With PBEsol, we obtain for C2Ge2Si3Zr (space group R3m) an average volume per atom of 14.9 Å³ per atom.
Calculations on BiFeI (space group Pmn21) (uniaxially strained by -2.25% along [001]) with PBEsol yield an average volume per atom of 23.4 Å³ per atom.
Calculations on Cl8Hf3Na2 (space group R3m) ((11-20) in-plane biaxial strain of +4.5%) with MACE-MPA-0 (machine-learned potential) yield an average volume per atom of 25.2 Å³ per atom.
With PET-OMAD-S (machine-learned potential), we obtain for C2HfTa (space group P-3m1) an average volume per atom of 12.1 Å³ per atom.
With PET-OMat-S (machine-learned potential), we obtain for In4Al3P3As4 (space group R3m) (-1% biaxial strain in the (0001) plane) an average volume per atom of 25.2 Å³ per atom.
Calculations on Al4Co3Ni (space group R3) (uniaxially strained by -1.5% along [11-20]) with CHGNet 0.3.0 (machine-learned potential) yield an average volume per atom of 12.1 Å³ per atom.
Calculations on zirconium(IV) selenide (space group P-3m1) with PBE+D3(BJ) yield an average volume per atom of 24.2 Å³ per atom.
With PBE, we obtain for As2CuNiSr (space group I-4m2) ((110) in-plane biaxial strain of +2.25%) an average volume per atom of 19.3 Å³ per atom.
With PET-OMat-S (machine-learned potential), we obtain for ordered HgS0.5Se0.25Te0.25 (space group P1) (Cm configuration, 54% heteroatomic pairs) an average volume per atom of 30.3 Å³ per atom.
Calculations on FeW (space group Cmmm) ((001) in-plane biaxial strain of -1.2%) with PBEsol yield an average volume per atom of 13.2 Å³ per atom.
With PBEsol, we obtain for YIn2AlN4 (space group I4/mmm) an average volume per atom of 12.1 Å³ per atom.
With PET-MAD-S 1.6 (machine-learned potential), we obtain for ordered Zr0.5Ti0.5N (space group P-6m2) ((0001) in-plane biaxial strain of +0.75%) an average volume per atom of 10.9 Å³ per atom.
Calculations on lithium indium ditelluride (space group P3m1) ((0001) in-plane biaxial strain of +2.25%) with PET-MAD-S 1.6 (machine-learned potential) yield an average volume per atom of 33.9 Å³ per atom.
With r²SCAN, we obtain for CdTi (space group Pm-3m) an average volume per atom of 18.5 Å³ per atom. When CdTi (P4/nmm) is measured, the volume is 18.88 Å³/atom (diffraction).
With RPBE, we obtain for TiSiO4 (space group F-43m) an average volume per atom of 21.5 Å³ per atom.
Calculations on ordered Hf0.25Ti0.75N (space group R-3m) with r²SCAN yield an average volume per atom of 10.1 Å³ per atom.
With AM05, we obtain for Li2MoO6Zr (space group R3) an average volume per atom of 11.4 Å³ per atom.
Calculations on ordered PbTi0.5Hf0.5O3 (space group P4/mmm) (P = 2 GPa) with PET-MAD-S 1.6 (machine-learned potential) yield an average volume per atom of 13.0 Å³ per atom.
Calculations on titanium(III) nitride with r²SCAN yield an average volume per atom of 9.5 Å³ per atom. Measurements on it find a volume of 9.51 Å³/atom (diffraction).
Calculations on Nb3Zr (space group Cmmm) ((001) in-plane biaxial strain of +1.2%) with PET-OMat-S (machine-learned potential) yield an average volume per atom of 19.5 Å³ per atom.
Calculations on CoNi3Si8 (space group Pm-3m) ((001) in-plane biaxial strain of +0.75%) with MACE-MPA-0 (machine-learned potential) yield an average volume per atom of 13.3 Å³ per atom.
Calculations on ordered CdSe0.2Te0.8 (space group I4/mmm) (uniaxially strained by -2% along [110]) with PBEsol yield an average volume per atom of 25.9 Å³ per atom.
With PBEsol, we obtain for K2O6SbTa (space group P4/mmm) an average volume per atom of 12.6 Å³ per atom.
With MS2, we obtain for AlB2-type HfB2 (space group P6/mmm) (at 12 GPa) an average volume per atom of 9.4 Å³ per atom. When HfB2 (P6/mmm) at ambient pressure is measured, the volume is 9.90 Å³/atom (diffraction).